We ran WC on cubic Hf3 N4 Sc1 (No. 221) (remark: doubtful: it includes the strain energy of another functional's geometry) and found that its ΔH$_{mix}$ relative to HfN (Fm-3m) and ScN (Fm-3m) is -54.64 meV per atom.
When ZrTiO4 (C2/m) is calculated with HSE06, the calculated minimum direct band gap is 4.487 eV. Experimentally, ZrTiO4 (alloy, Pbcn) has a band gap of 3.65 eV (diffuse reflectance at room temperature).
When a (10-10)-oriented trigonal Ga2 In1 Mn3 Ni6 surface (No. 164) (d$_{slab}$ = 10.8 Å) is calculated with PBE, the surface energy σ is 1.7 J/m^2.
When orthorhombic Si2 Ti1 Zr1 (No. 31) is calculated with PBE, the density of states within about 0.2 eV of the Fermi energy is 0.302 states/eV per atom.